crystal & space group & case & theory & result & experiment \\
\hline
MoB2 & P63/mmc & - & DFT-PBE & volume 9.2 Å³ per atom & MoB2 (P6/mmm): volume = 8.14 Å³/atom (diffraction) \\
ordered GeS0.25Se0.25Te0.5 & - & atomically thin sheet, under an in-plane biaxial strain of +3.2% & rev-vdW-DF2 & electron affinity 4.05 eV & - \\
GaAlN2 & R-3m & on the lattice of ScAlN2 & DFT-PBEsol & lowest optical phonon at the zone centre (negative if imaginary) 104.2 cm⁻¹ & - \\
F$_{8}$SnTi & - & sheet, +1% in-plane biaxial strain & HSEsol & calculated smallest direct gap 6.030 eV & - \\
AgCuHf$_{4}$ & #12 & - & MACE-MPA-0 (machine-learned potential) & formation energy -0.13 eV per atom & - \\
WTe2 & - & sheet & DFT-PBEsol & electron affinity 3.54 eV & - \\
ordered Sn$_{1.5}$Si$_{0.5}$Pb & #8 & - & DFT-r2SCAN & density of states within about 0.2 eV of the Fermi level 0.125 states/eV per atom & - \\
Au$_{2}$ClI$_{5}$Rb$_{2}$ & #8 & biaxial ε$_{∥}$ = -2%, (100) plane & DFT-r2SCAN & hole mass (harmonic mean over directions) 0.273 m_e; energy relative to the unstrained cell 3.693 meV/atom; mean in-plane stress, positive in tension -0.752 GPa & - \\
HfNbNi2 & P4/mmm & - & DFT-PBEsol & volume 14.8 Å³ per atom & - \\
InAlO3 & R3c & - & GW (G₀W₀@PBEsol) & calculated band gap 3.85 eV & - \\
GdFe4Al8 & I4/mmm & -2.4% biaxial strain in the (001) plane, other dimensions held & DFT-PBEsol & mean distance to the nearest neighbour 2.521 Å; shortest distance from Al to its first shell of neighbours 2.458 Å; longest distance from Al to its first shell of neighbours 3.131 Å & - \\
HfZr2TiSe8 & I-42m & - & MACE-MPA-0 (machine-learned potential) & lowest optical phonon at the zone centre (negative if imaginary) 14.10 cm⁻¹ & - \\